Simulation summary

formula, symmetry, case, functional, volume [Å³ per atom], experiment
hexagonal Ta5Si3, P63/mcm, +2% isotropic strain within the (0001) plane, GGA-PBE, 17, unstrained Ta5Si3 (I4/mcm): volume = 15.76 Å³/atom (diffraction)